GGA-PBEsol predicts that Si5C4Ge in Cm (+2.25% shear strain between [100] and [010]) has a density of states within about 0.2 eV of the Fermi level of 0.116 states/eV per atom. rVV10 predicts that S2Te2TiW in P3m1 has a density of states within about 0.2 eV of the Fermi level of 0.431 states/eV per atom. revPBE gives ordered Ta0.5Nb0.5N in C2/m (+1.5% isotropic strain within the (001) plane) a density of states within about 0.2 eV of the Fermi level of 0.186 states/eV per atom. GGA-PBE gives CN2Nb2V in P-6m2 a density of states within about 0.2 eV of the Fermi level of 0.420 states/eV per atom. GGA-PBE gives Al2Co in P-3m1 a density of states within about 0.2 eV of the Fermi level of 0.604 states/eV per atom, a mean Fermi velocity of 4.626 10⁵ m/s, a spin polarisation near the Fermi level of -9.39 % and a largest spin moment on one atom of 0.591 μB. r2SCAN meta-GGA predicts that TaNb3P4 in P3m1 (remark: doubtful) has a density of states within about 0.2 eV of the Fermi level of 0.406 states/eV per atom. r2SCAN meta-GGA gives Ni in I4/mmm (at 2 GPa) a density of states within about 0.2 eV of the Fermi level of 1.028 states/eV per atom, a mean Fermi velocity of 4.154 10⁵ m/s, a spin polarisation near the Fermi level of -71.95 % and a largest spin moment on one atom of 0.646 μB. In the lab, Ni (Fm-3m) at ambient pressure shows an ordered moment of 0.6 μB (for Ni, reduced to saturation at 0 K). GGA-PBEsol predicts that MgO6Pr2Sn in P4/mmm (at 10 GPa) has a density of states within about 0.2 eV of the Fermi level of 1.725 states/eV per atom, a spin polarisation near the Fermi level of 100 % and a largest spin moment on one atom of 1.914 μB. GGA-PBEsol gives Ni2SSc2Sn in R3m (-1% isotropic strain within the (0001) plane) (remark: doubtful) a density of states within about 0.2 eV of the Fermi level of 0.142 states/eV per atom. GGA-PBEsol predicts that rock-salt TiN in Fm-3m has a density of states within about 0.2 eV of the Fermi level of 0.400 states/eV per atom and a mean Fermi velocity of 7.373 10⁵ m/s. GGA-PBEsol predicts that C2NbSc in P4/mmm has a density of states within about 0.2 eV of the Fermi level of 0.173 states/eV per atom and a mean Fermi velocity of 4.681 10⁵ m/s. LDA (VWN) predicts that MAX-phase CGaMo2 (+1.2% isotropic strain within the (0001) plane) has a density of states within about 0.2 eV of the Fermi level of 0.583 states/eV per atom. r2SCAN meta-GGA gives AgBiCuNi in F-43m a density of states within about 0.2 eV of the Fermi level of 0.349 states/eV per atom and a mean Fermi velocity of 6.397 10⁵ m/s. GGA-PBE gives MoTe4V in P-6m2 a density of states within about 0.2 eV of the Fermi level of 0.249 states/eV per atom, a spin polarisation near the Fermi level of -28.41 % and a largest spin moment on one atom of 0.875 μB. r2SCAN meta-GGA gives Al3Mg in Cmmm (-3% isotropic strain within the (001) plane) a density of states within about 0.2 eV of the Fermi level of 0.346 states/eV per atom and a mean in-plane stress, positive in tension of -4.928 GPa. GGA-PBE gives AlZn in P-6m2 a density of states within about 0.2 eV of the Fermi level of 0.348 states/eV per atom. LAK predicts that Co3GeHfSi3Ti in Pm has a density of states within about 0.2 eV of the Fermi level of 0.614 states/eV per atom. r2SCAN meta-GGA gives GeNiPdSi in Pm (+1.5% isotropic strain within the (001) plane) a density of states within about 0.2 eV of the Fermi level of 0.238 states/eV per atom. GGA-PBE gives As2BaCuRu in I-4m2 (+2% [001] uniaxial strain) a density of states within about 0.2 eV of the Fermi level of 0.760 states/eV per atom, an energy relative to the unstrained cell of 1.204 meV/atom and a uniaxial stress, positive in tension of 0.895 GPa. GGA-PBEsol predicts that CoFeSi4 in R-3m (-1.2% [1-100] uniaxial strain) has a density of states within about 0.2 eV of the Fermi level of 0.589 states/eV per atom, an energy relative to the unstrained cell of 0.741 meV/atom and a uniaxial stress, positive in tension of -1.572 GPa. GGA-PBEsol predicts that CGe4Si4Sn in Cm has a density of states within about 0.2 eV of the Fermi level of 0.080 states/eV per atom. GGA-PBEsol gives BaTe3Ti in P63/mmc a density of states within about 0.2 eV of the Fermi level of 0.451 states/eV per atom. GGA-PBE gives AlInPSb in R3m a density of states within about 0.2 eV of the Fermi level of 0.076 states/eV per atom. revPBE predicts that a two-dimensional (2D) nanosheet of TiSe2 (titanium diselenide) has a density of states within about 0.2 eV of the Fermi level of 0.236 states/eV per atom. WC predicts that V8CP in P4/mmm (at 6 GPa) has a density of states within about 0.2 eV of the Fermi level of 1.251 states/eV per atom. rSCAN predicts that C3NTa2W2 in Fmm2 has a density of states within about 0.2 eV of the Fermi level of 0.367 states/eV per atom. GGA-PBEsol predicts that BaCr2O6Sr in Fm-3m (+1% isotropic strain within the (001) plane) has a density of states within about 0.2 eV of the Fermi level of 0.720 states/eV per atom, a largest spin moment on one atom of 1.601 μB, an energy relative to the unstrained cell of 2.010 meV/atom and a mean in-plane stress, positive in tension of 3.028 GPa. DFT-LDA gives ordered GaTe0.5S0.5 in R-3m (+1% equibiaxial strain in (10-10), other strain components zero) a density of states within about 0.2 eV of the Fermi level of 0.449 states/eV per atom, a mean Fermi velocity of 8.097 10⁵ m/s, an energy relative to the unstrained cell of 2.123 meV/atom and a mean in-plane stress, positive in tension of 1.428 GPa. GGA-PBE predicts that Al2NiTi in Pmc21 (+3% isotropic strain within the (100) plane) has a density of states within about 0.2 eV of the Fermi level of 0.830 states/eV per atom, an energy relative to the unstrained cell of 15.30 meV/atom and a mean in-plane stress, positive in tension of 5.345 GPa. DFT-LDA gives a two-dimensional (2D) nanosheet of Se2Te2TiZr (at the lattice parameters of HfZrSe2Te2) (remark: doubtful) a density of states within about 0.2 eV of the Fermi level of 0.255 states/eV per atom. GGA-PBEsol predicts that HfSrZn2 in P4/mmm (-1% [001] uniaxial strain) has a density of states within about 0.2 eV of the Fermi level of 0.626 states/eV per atom, an energy relative to the unstrained cell of 0.694 meV/atom and a uniaxial stress, positive in tension of -0.909 GPa. LDA+U predicts that CoHgOSe in P3m1 (remark: not the ground state) has a density of states within about 0.2 eV of the Fermi level of 0.439 states/eV per atom, a mean Fermi velocity of 5.356 10⁵ m/s, a spin polarisation near the Fermi level of 12.06 % and a largest spin moment on one atom of 2.337 μB.